Simulation summary

compound	symmetry	system	method	remark	result	experimental value
YHf2Ru3	P-3m1	-	DFT-r2SCAN	-	volume 18 A^3/atom	-
TiGeO4	Cmmm	-	r²SCAN+U+rVV10	-	modulus of elasticity in shear 133 GPa; Young's modulus 339 GPa	-
Mg3ZnSe4	P-43m	-	r²SCANh	without LO-TO splitting	highest phonon wavenumber at q = 0 (without LO–TO splitting) 312 cm-1	-
yttrium tungsten oxide Y₃WO₇	C222₁	-	DFT-r2SCAN	-	crystallographic density D_x 6.51 g/cm^3; energy relative to the most stable decomposition products 52 meV atom⁻¹; atomisation energy per atom 7.05 eV/atom	-
terbium zinc antimonide Tb₅Zn₂Sb	I4/mcm	-	DFT-r2SCAN	-	bulk modulus 60 GPa	-
Si2(CN2)N2	C2	no spin	DFT-r2SCAN	-	volume 13 A^3/atom	-
cadmium beryllium sulfide Cd₄BeS₅	I4̄	-	Boltzmann equation in r²SCAN	-	max-to-min anisotropy ratio of the phonon thermal conductivity at room temperature from r²SCAN BTE calculations 1.23; r2SCAN BTE phonon thermal conductivity κ_ph in the direction of poorest heat conduction at room temperature 5.11 W/m·K; mean fractional phonon linewidth ⟨Γ/ω⟩ at room temperature from r²SCAN 1.2 %; r2SCAN BTE lattice thermal conductivity at room temperature, averaged over x, y and z 5.90 W/m·K	-
yttrium germanide YGe₃	Cmcm	-	r²SCAN, for the best-conducting or the mean polarisation	-	lowest plasmon energy (best-conducting or mean polarization) 16.13 eV	-
AsSSe	P2₁/c	-	r²SCAN+D4	-	volume 25 A^3/atom	-
scandium aluminum oxide Sc₆Al₂O	Fm3̄m	-	DFT-r2SCAN	-	modulus of elasticity in shear 44 GPa; Young's modulus 112 GPa	-
Zn4Se3S	R3m	-	derived from AMSET without the carriers' screening of phonons (r²SCAN's bands fitted to HSE06's, with spin-orbit coupling), and from the phonons' Boltzmann equation (r²SCAN+rVV10)	-	peak p-type ZT at 600 K with the lattice thermal conductivity scaled from 300 K 0.0459	-
sodium aluminum phosphide Na₃AlP₂	Ibam	-	AMSET without the carriers' screening of phonons (r²SCAN's bands fitted to HSE06's, with spin-orbit coupling)	-	hole mobility at 600 K (AMSET) 2 cm²/Vs; maximum p-type power factor at 600 K from AMSET 7.2 μW/(cm K²); p-type Seebeck coefficient S (10¹⁹ cm⁻³, 600 K, AMSET) 548 uV/K; p-type zT_max at 600 K for an assumed κ_lat 0.36; AMSET hole mobility along the second-best axis at 600 K 1 cm²/Vs; polar optical phonon scattering rate of holes in the pure crystal at 600 K 561.0 per ps	-
Al2SiTe	I-42d	-	DFT-HSE06	-	calculated energy gap 1.6 eV	-
barium zinc oxide Ba₄ZnO	Cmcm	-	DFT-r2SCAN	-	crystallographic density D_x 3.87 g/cm^3; energy relative to the most stable decomposition products 53 meV atom⁻¹; atomisation energy per atom 3.03 eV/atom; DOS at the Fermi level 0.52 per eV per atom	-
intermetallic Cr₈Rh	I4/mmm	gap: HSE06	an index that was given by hand	with an index that was given by hand	best focus (BF) difference between two pitches on the photomask 12.0 nm; thickness for OD 3 at 193 nm 54 nm; contrast for dense lines and spaces on the mask 93.0 %; film refractive index at 193 nm 1.15; imaginary part of the film's refractive index at 193 nm 2.08	-
barium yttrium oxide BaY₂O₄	Pnma	-	DFT-HSE06	without LO-TO splitting	highest phonon wavenumber at q = 0 (without LO–TO splitting) 579 cm-1	-
cristobalite-like GeSe₂	I4̄2d	-	DFT-r2SCAN	-	conduction-band effective mass 0.53 m0	-
Pd(HF2)F4	C2/m	-	DFT-r2SCAN	-	crystallographic density D_x 3.67 g/cm^3; energy relative to the most stable decomposition products 18 meV atom⁻¹; atomisation energy per atom 2.71 eV/atom	-
silver platinum selenide AgPt₂Se₃	P3̄m1	-	DFT-HSE06	-	calculated energy gap 0.7 eV	-
silver tin chloride Ag₂SnCl₆	Pnnm	temperature: 900, bands: hse06, carriers: holes, doping: 19	phonons at Γ and the response to a field (r²SCAN)	-	ε_s (AMSET input) 7.8; effective polar-optical-phonon (POP) energy 15 meV	-
211 MAX phase AlCTi₂	-	-	DFT-r2SCAN	-	lowest principal value of ρ_e-ph at room temperature from the r2SCAN functional 8.37 uOhm cm	-
intermetallic Pt₃Cd₂	P4/m	-	DFT-r2SCAN	-	room-temperature resistivity 13 uOhm cm	-
Al₂O₈Si₂Sr	C2/c	-	r²SCAN+rVV10	-	crystallographic density D_x 3.10 g/cm^3; energy relative to the most stable decomposition products 10 meV atom⁻¹; atomisation energy per atom 6.51 eV/atom	density = 3.08 g/cm³ (monocelsian)
orthorhombic GeSe	-	-	ensemble Monte Carlo (on r²SCAN's valleys corrected by HSE06)	-	electron drift velocity v_d at E = 20 kV/cm 0.508 10⁷ cm/s	-
tantalum vanadium carbide TaVC	P3m1	-	DFT-r2SCAN	-	ratio of the second-largest to the largest principal plasma energy 0.92; solar absorption efficiency of a flat surface 44 %; T_vis (daylight, 200 nm thick film) 0.00 %; plasmonic FOM (−Re ε/Im ε) at 555 nm 0.00; power reflection coefficient at 555 nm 51 %; difference in %R between polarizations (λ = 555 nm) 4 points	-
(0 1 0)-oriented intermetallic MoBe surface	Cmcm	-	DFT-r2SCAN	-	specific surface energy 3.0 J m-2	-
ScW2Al4	I4/mmm	-	DFT-PBEsol	-	bulk modulus 154 GPa	-
Li3In2	R-3m	-	optB86b-vdW	-	E_form -0.3 eV/atom	formation enthalpy = -130.5 kJ/mol (298 K, solution calorimetry in liquid tin)
Ge₃Mg₂O₈	P6₃mc	-	DFT-r2SCAN	-	modulus of elasticity in shear 79 GPa; Young's modulus 205 GPa	-
indium selenide In₃Se₄	P4̄3m	-	r²SCAN+rVV10	-	minimum plasma energy over polarizations 3.09 eV; ratio of the second-largest to the largest principal plasma energy 1; solar absorption efficiency of a flat surface 71 %; T_vis (daylight, 10 nm thick film) 90 %; plasmonic FOM (−Re ε/Im ε) at 633 nm 0.00; power reflection coefficient at 633 nm 12 %	-
Cl₅N₂Sr₄	Immm	-	r²SCAN, with a whole hole	-	absorption cross-section at the first N K-edge peak with a full core hole 0.289 Mb; N K-edge first-peak energy with a full core hole 396.75 eV; position of the first maximum in the first derivative of the full-core-hole N K-edge XAS spectrum 396.3 eV; energy of the strongest N K-edge peak (full core hole) 401.1 eV	-
Ca₃Ge₃O₁₂V₂ garnet	-	-	DFT-r2SCAN	-	crystallographic density D_x 4.48 g/cm^3; energy relative to the most stable decomposition products -40 meV atom⁻¹; atomisation energy per atom 5.68 eV/atom	-